* MoTa₃Nb₂C₃ in P3m1, no. 156: MS2 (remark: doubtful) electronic DOS in a window of about ±0.2 eV centered on the Fermi energy 0.334 states/eV per atom
* SnGeSi₄ in P3m1, no. 156: PET-OMAD-S (machine-learned potential) single-crystal elastic constant C44 30.61 GPa, ν (Hill average) 0.286, empirical Vickers hardness estimate 5.425 GPa, speed of sound (longitudinal, polycrystalline) 5.675 km/s, aggregate shear-wave velocity VS 3.107 km/s, θD from the mean sound velocity 364.9 K
* BiNbO₄ (bismuth niobate) in C2/c, no. 15, under biaxial strain of +1% in the (001) plane: DFT-HSE06 V/N 13.2 Å^3/atom [measured: unstrained BiNbO4 (P-1): volume 13.55 Å³/atom (diffraction)]
* Na₂TiCrS₄ in P2/m, no. 10: MACE-MPA-0 (machine-learned potential) V/N 18.4 Å^3/atom
* PbBrI in R-3m, +1% biaxial strain in the (0001) plane: HSE06+BSE n_BSE(589 nm) 2.636
* Hg₄BeSe₄Te in Imm2, no. 44: DFT-PBEsol isotropic shear modulus μ (Hill approximation) 17.07 GPa, E_Hill 46.25 GPa, ν (Hill average) 0.355, speed of sound (longitudinal, polycrystalline) 3.148 km/s, aggregate shear-wave velocity VS 1.494 km/s, θD from the mean sound velocity 166.3 K
* body-centered cubic tantalum metal, under biaxial strain of -1% in the (111) plane: r2SCAN+SOC V/N 17.9 Å^3/atom [measured: unstrained Ta (Im-3m): volume 18.01 Å³/atom (diffraction)]
* AuGeAs in P3m1, no. 156: DFT (LDA) electronic DOS in a window of about ±0.2 eV centered on the Fermi energy 0.418 states/eV per atom, average vF 10.38 10⁵ m/s
* ZrSc₇Sn₄ in I4̄2m, no. 121: DFT-r2SCAN computed VBM–CBM gap 0.00 eV
* LaYTa₂O₈ in P2, no. 3, (001) biaxial strain, ε∥ = +2.4%, ε⊥ = 0: DFT-r2SCAN min. optical phonon freq. at Γ (imag. as negative) 63.66 cm^-1, direction-averaged optical dielectric constant 4.273, static refractive index n(0) averaged over directions 2.067
* Ba₃SrPb₂S₈ in C2, no. 5, constrained to the Ba₃SrSn₂S₈ lattice: DFT-PBEsol (remark: without LO-TO splitting) ω_max(Γ) 306 cm^-1
* Cu₆TeSe₆ in R3̄m, no. 166: DFT-PBEsol (remark: without LO-TO splitting) ω_max(Γ) 215 cm^-1
* KAgF₆ in R3̄m, no. 166, under an applied pressure of 1.5 GPa: DFT-PBEsol (remark: doubtful: two programs disagree under PBEsol) min. optical phonon freq. at Γ (imag. as negative) -67.01 cm^-1
* delafossite AgAlO2 in R-3m, +2.4% biaxial strain in the (10-10) plane: TM total energy per atom referenced to zero strain 15.38 meV per atom, mean in-plane stress σ∥ (positive = tensile) 9.103 GPa
* SrCaAg4S4 in C2/m: MS-B86bl effective mass of electrons 0.19 m₀
* MgCd₃Hg₂Te₆ in P3m1, no. 156, +3.6% [11̄00] uniaxial strain, lateral dimensions fixed: MACE-MPA-0 (machine-learned potential) min. optical phonon freq. at Γ (imag. as negative) 17.41 cm^-1
* LuNi₄Sn in F4̄3m, no. 216: r2SCAN+rVV10 V/N 13.7 Å^3/atom [measured: volume 14.18 Å³/atom (diffraction)]
* Be₂Mg₂STe₃ in P4̄m2, no. 115: DFT-PBEsol effective mass of electrons 0.29 m₀
* RbAuF₆ in R3̄, no. 148: BEEF-vdW (remark: without LO-TO splitting) ω_max(Γ) 572 cm^-1
* GaAt₃ in C2/m, no. 12: HSE06+D3(BJ) bulk modulus 19 GPa
* Ba2Sr3Pd in Immm: MS0 E_form -0.21 eV per atom
* MgSnBr6 in R-3, +1.5% biaxial strain in the (0001) plane: HISS+SOC computed lowest direct bandgap 2.699 eV, total energy per atom referenced to zero strain 1.348 meV per atom, mean in-plane stress σ∥ (positive = tensile) 0.484 GPa
* Ti₂AlN in P6₃/mmc, no. 194, under biaxial strain of -0.5% in the (0001) plane: optB86b-vdW electronic DOS in a window of about ±0.2 eV centered on the Fermi energy 0.469 states/eV per atom, total energy per atom referenced to zero strain 0.769 meV per atom, mean in-plane stress σ∥ (positive = tensile) -1.697 GPa
* WRhAl in P3₁12, no. 151: HISS+SOC V/N 14.4 Å^3/atom
* Sr2GaPO6 in Fm-3m: r2SCAN+rVV10 (remark: doubtful: it includes the strain energy of another functional's geometry) E_form -2.69 eV per atom
* In3AlP2As2 in Amm2, +0.5% uniaxial strain along [001]: DD-r2SCANH computed VBM–CBM gap 1.47 eV
* BeInAlTeSe₃ in P1, no. 1: PET-OMat-S+D3(BJ) (machine-learned potential) V/N 25.2 Å^3/atom
* KPN2 in Fd-3m: MACE-MPA-0 (machine-learned potential) speed of sound (longitudinal, polycrystalline) 9.482 km/s, aggregate shear-wave velocity VS 5.501 km/s, θD from the mean sound velocity 768.2 K
* Y₂ScInN₄ in P4/mmm, no. 123, (001) biaxial strain, ε∥ = +3%, ε⊥ = 0: vdW-DF3-opt1 (remark: without LO-TO splitting) ω_max(Γ) 482 cm^-1
* B₂PAs in P4̄m2, no. 115: WC computed VBM–CBM gap 0.97 eV
* Nb2Ni in I4/mcm, +1.6% biaxial strain in the (100) plane: DFT-PBEsol V/N 15.5 Å^3/atom
* ordered CdTe₀.₅Se₀.₅ in P4̄m2, no. 115: DFT-r2SCAN calculated density 5.599 g/cc, average nearest-neighbor distance ⟨dNN⟩ 2.719 Å, mean interatomic distance between tellurium and its 4 nearest neighbouring atoms 2.815 Å, mean interatomic distance between selenium and its 4 nearest neighbouring atoms 2.687 Å